MgCdW2O8 (P2), under uniaxial strain of +1.2% in the [001] direction
functional: MS2
remark: doubtful
hole effective mass (harmonic mean over directions): 1.793 m_e

cubic perovskite barium metatitanate, (110) biaxial strain, ε = -0.75%
functional: HSE06
calculated lowest direct band-gap energy E_dir: 3.116 eV
experimental value: unstrained BaTiO3 (Pm-3m): band gap = 3.41 eV (thermal gap from high-temperature equilibrium conductivity (above 600 C), conductivity minimum vs PO2)

LiCr3Mn2O8 (R-3m)
functional: PBE+U
maximum local spin moment: 4.380 μ_B

Sn2VTe3S2Se (P3m1)
functional: PBE+D3(BJ)
average volume per atom: 25 Å³ per atom

LiAlPI (P63mc), (0001) biaxial strain, ε = +2%
functional: PBEsol
a-axis lattice constant: 4.336 Å
c: 13.08 Å
mass density: 2.991 g cm⁻³
average nearest-neighbor distance: 2.440 Å
minimum first-shell coordination distance d_min of Li: 2.508 Å
longest Li–X distance (X = first-shell neighbor): 2.508 Å

CaNi2As2 (I4/mmm)
functional: PBE
average volume per atom: 17 Å³ per atom

Ag2NiO2F (P-3m1)
functional: PBE+U
heat of formation: -0.9 eV per atom

GeTi2O6 (C222)
functional: MACE-MPA-0 (machine-learned potential)
average volume per atom: 19 Å³ per atom

CaCO3 (Ama2)
functional: r2SCAN
mass density: 2.701 g cm⁻³
average nearest-neighbor distance: 1.503 Å
a-axis lattice constant: 8.544 Å
cell length b: 6.358 Å
c: 4.531 Å
d_min(Ca–any atom): 2.354 Å
experimental value: a = 8.491, b = 6.391, c = 4.503 Å (diffraction, on the paper's own axes); CaCO3 (calcite, R-3c): density = 2.71 g/cm³ (298 K)

YCr2Ni3 (P6/mmm)
functional: PBE
maximum local spin moment: 2.550 μ_B

SnS2 (stannic sulfide), 2D sheet
functional: HSEsol
VBM depth below vacuum: 7.4 eV

FeBr2 (iron dibromide), 2D sheet
functional: r2SCAN
remark: without LO-TO splitting
highest optical phonon frequency at Γ: 233 cm^-1